Computed values

AlB2-type YB2 in P6/mmm, No. 191, -1% uniaxial strain along [11-20] | GGA-PBEsol | unit cell dimension a: 3.267 Å | cell length c: 3.832 Å | D_calc: 5.210 g/cm³ | mean NN distance: 2.143 Å | shortest center-to-vertex distance in the B coordination polyhedron: 1.873 Å | maximum distance from B to its first-shell neighbors: 1.896 Å [experiment: unstrained YB2 (AlB2 type, P6/mmm): density = 5.05 g/cm³ (calculated from the unit cell); unstrained YB2 (P6/mmm): a = 3.304, c = 3.846 Å (diffraction)]